DFT results

formula; space group; system; observed; functional; cell volume per atom [Å³/atom]
Ni4CoSi10; No. 166; [0001] axis strained uniaxially by -0.75%; -; GFN1-xTB (tight binding); 14.6
HAuO2; No. 62; 10 GPa; -; PET-OMat-S (machine-learned potential); 10.2
Cr3Si-type PtTi3; -; [111] axis strained uniaxially by +1.5%; unstrained PtTi3 (Pm-3n): volume = 15.91 Å³/atom (diffraction); MEAM (force field); 16.5
Ni3PtSi4; No. 146; 12 GPa; -; PET-OMAD-S (machine-learned potential); 11.4
YScN2; No. 12; -; -; DFT (PBEsol); 12.8
Fe5B2Si; No. 140; [001] axis strained uniaxially by +0.75%; -; PET-OMat-S (machine-learned potential); 9.7
common salt (NaCl); -; -; volume = 21.99 Å³/atom (293 K, diffraction); DFT (PBEsol); 22.1
ordered In0.75Ga0.25N; No. 156; -; -; DFT (PBEsol); 14.5
PtNi; No. 156; biaxial ε_∥ = -0.8%, (11-20) plane; -; PET-OMat-S (machine-learned potential); 13.4
CoSe; P63/mmc; -3.6% uniaxial strain along [0001]; unstrained CoSe (P63/mmc): volume = 15.12 Å³/atom (diffraction); DFT (r2SCAN); 14.2
Mn; Fm-3m; started as fcc; Mn (I-43m): volume = 12.20 Å³/atom (diffraction); MACE-MPA-0 (machine-learned potential); 11.3
Pt4ZrY; No. 216; 15 GPa; -; SevenNet-l3i5 (machine-learned potential); 17.3
Ruddlesden-Popper Ba2SnO4; I4/mmm; -3.6% biaxial strain in the (001) plane; unstrained Ba2SnO4 (I4/mmm): volume = 16.17 Å³/atom (diffraction); CHGNet 0.3.0+D3(BJ) (machine-learned potential); 16.0
ScInGa2O6; P3m1; +0.5% biaxial strain in the (0001) plane; -; DFT (PBEsol); 11.6
rhombohedral elemental antimony; No. 166; -; volume = 30.14 Å³/atom (diffraction); PBE+D3(BJ); 29.8
purple plague (Al2Au); Fm-3m; -; volume = 18.00 Å³/atom (diffraction); DFT (r2SCAN); 18.2